First-principles data

Nb$_2$VO$_6$ (C2/m) was studied in SevenNet-l3i5 (machine-learned potential), where its average volume per atom equals 13.2 Å³ per atom.
strontium orthosilicate (Sr$_2$SiO$_4$) (Fddd) was studied in SevenNet-l3i5 (machine-learned potential), where its average volume per atom equals 15.6 Å³ per atom.
Within MACE-MPA-0 (machine-learned potential), V4AgGaC2 (P-6m2) is found to have an average volume per atom of 12.5 Å³ per atom.
BaSrSn$_2$O$_4$ (Pmm2) was studied in HSE, where its average volume per atom equals 23.1 Å³ per atom.
Within HSE, Be2SnSiSb2As2 (P1) is found to have an average volume per atom of 23.1 Å³ per atom.
Within PET-MAD-S 1.6 (machine-learned potential), Cu$_8$Li$_5$Zn (C2/m) is found to have an average volume per atom of 12.0 Å³ per atom.
TiVO$_4$ (P2$_1$/m) was studied in r²SCAN, where its average volume per atom equals 15.7 Å³ per atom.
HgZnTe$_2$ (I$\bar{4}$2d) was studied in Stillinger-Weber (force field), where its average volume per atom equals 30.9 Å³ per atom.
Within r²SCAN, CuGeP$_2$ (I$\bar{4}$2d) is found to have an average volume per atom of 18.6 Å³ per atom.
Co5Cu2 (C2/m) was studied in PET-OMat-S (machine-learned potential), where its average volume per atom equals 11.1 Å³ per atom.
Ba$_3$CaZn$_2$N$_2$Sb$_2$ (Pm) was studied in GGA-PBEsol, where its average volume per atom equals 26.3 Å³ per atom.
Experimentally, TiCo2 (Fd-3m) has a volume of 12.55 Å³/atom (diffraction). TiCo$_2$ (Pnma) was studied in GGA-PBEsol, where its average volume per atom equals 11.6 Å³ per atom.
Sr$_2$Ca$_2$Bi$_2$S (I4/mmm) was studied in GGA-PBEsol, where its average volume per atom equals 32.9 Å³ per atom.
Sr3Au2In7 (C2/m) was studied in r²SCAN, where its average volume per atom equals 26.6 Å³ per atom.
Within r²SCAN, TaAs (P63/mmc) is found to have an average volume per atom of 17.3 Å³ per atom.
Within GGA-PBEsol, ZrSiC$_2$ (Cm) is found to have an average volume per atom of 12.7 Å³ per atom.